Task: estimate the rigid-ion Morse (force field) result for MgAl₂ZrO₆ (Imm2, no. 44).
Answer: V/N 9.6 Å³/atom

Task: estimate the PET-OMAD-S (machine-learned potential) result for AuIn₄ (Ccce, no. 68).
Answer: bulk modulus B_0 55 GPa

Q: What does HSE06@PBE give for niobia (Cmmm, no. 65)?
A: The calculated direct gap E_g,dir is 4.050 eV.
Experiment gives Nb2O5 (orthorhombic, Pbam) a band gap of 3.5 eV.

Task: estimate the LDA result for NaAgSe (P4/nmm) (-0.75% biaxial strain in the (001) plane).
Answer: V/N 20.0 Å³/atom

Q: What does MACE-MPA-0 (machine-learned potential) give for TiNbN₂ (P3m1, no. 156)?
A: The modulus of rigidity (Hill average) is 56.02 GPa, the Hill-averaged Young's modulus is 155.1 GPa, the C11 is 314.3 GPa, the C12 is 201.0 GPa, the C13 is 180.5 GPa and the C33 is 273.6 GPa.

Task: estimate the PBEsol+U result for ordered ZnSnP₁.₅As₀.₅ (C2, no. 5) (+2% biaxial strain in the (010) plane).
Answer: directionally averaged hole effective mass (harmonic mean) 0.127 m0

Task: estimate the MACE-MPA-0 (machine-learned potential) result for Sr₃HfRuO₇ (I4mm, no. 107) (-0.8% biaxial strain in the (001) plane).
Answer: strain-induced change in total energy 1.408 meV per atom and average in-plane normal stress (+ tensile, − compressive) -2.006 GPa

Task: estimate the r²SCAN result for TiZrO4 (P-4m2) (remark: doubtful: it includes the strain energy of another functional's geometry).
Answer: heat of formation -3.44 eV/atom
When TiZrO4 (Pbcn) is measured, the formation enthalpy is -2024.1 kJ/mol (298 K).

Q: What does PBEsol give for HfNi3 (P63/mmc)?
A: The heat of formation is -0.54 eV/atom.

Task: estimate the PBE result for Ca3Co3In (Pm).
Answer: cell length a 9.243 Å, b-axis lattice constant 3.961 Å, c lattice constant 16.58 Å and cell angle beta (conventional cell) 90.00 degrees

Task: estimate the r²SCAN result for Cd4Bi6ICl (C2).
Answer: avg. NN distance at the Bi site (2 neighbors) 2.922 Å

Task: estimate the r²SCAN result for potassium chlorostannate (Fm3̄m, no. 225) (+2.4% uniaxial strain along [110], other dimensions held) (remark: doubtful).
Answer: directionally averaged hole effective mass (harmonic mean) 1.210 m0

Task: estimate the r²SCAN result for Na2Si2O5 (Ccc2).
Answer: cell length a 6.400 Å, b-axis lattice constant 15.56 Å, c lattice constant 4.942 Å, mass per unit volume 2.458 g/cm3, average distance from each atom to its closest neighbor 1.760 Å and minimum distance from O to its nearest neighbors 1.587 Å
When Na2Si2O5 (phase not stated) is measured, the density is 2.496 g/cm³.

Q: What does LDA give for lanthanum monoarsenide (P6₃/mmc, no. 194) (at 1 GPa) (remark: doubtful)?
A: The DOS near E_F (about ±0.2 eV) is 0.128 states/eV per atom.

Task: estimate the PBEsol result for MAB phase Mo₂AlB₂ (Cmmm, no. 65).
Answer: bulk modulus B_0 250 GPa

Task: estimate the WC result for NbMo3Se8 (P-6m2) (remark: doubtful: it includes the strain energy of another functional's geometry).
Answer: heat of formation -0.74 eV/atom

Task: estimate the PBE result for LiAgF3 (R3c).
Answer: DOS near E_F (about ±0.2 eV) 0.501 states/eV per atom

Task: estimate the MACE-MPA-0+D3(BJ) (machine-learned potential) result for ordered Hg₀.₃₇₅Zn₀.₆₂₅O (Pm, no. 6) (remark: without LO-TO splitting).
Answer: top zone-centre optical mode 529 cm^-1

Q: What does PET-OMat-S (machine-learned potential) give for GaVC₂ (P6₃mc, no. 186)?
A: The C44 is 33.92 GPa, the VRH Poisson's ratio is 0.355, the longitudinal wave velocity of the polycrystalline aggregate is 6.714 km/s, the transverse elastic wave velocity in the polycrystal is 3.187 km/s and the θ_D from the mean sound velocity is 462.9 K.

Q: What does WC give for HfVO₄ (R3̄m, no. 166)?
A: The DOS near E_F (about ±0.2 eV) is 0.482 states/eV per atom, the near-E_F spin polarization is 100 % and the largest local magnetic moment (spin contribution) is 1.083 μ_B.

Task: estimate the rSCAN result for Ag2GaAlO4 (C2/m) (on the lattice of Na2GaAlO4) (remark: doubtful).
Answer: directionally averaged hole effective mass (harmonic mean) 0.985 m0

Task: estimate the r²SCAN result for L12 AuCu₃.
Answer: V/N 13.0 Å³/atom
Experiment gives it a volume of 13.08 Å³/atom (diffraction).

Q: What does PBEsol give for LiAlS2 (R3m)?
A: The V/N is 19.5 Å³/atom.

Q: What does LDA give for K₂PtSeS (Pmmm, no. 47) (-1.6% biaxial strain in the (001) plane)?
A: The strain-induced change in total energy is 4.676 meV per atom and the average in-plane normal stress (+ tensile, − compressive) is -1.944 GPa.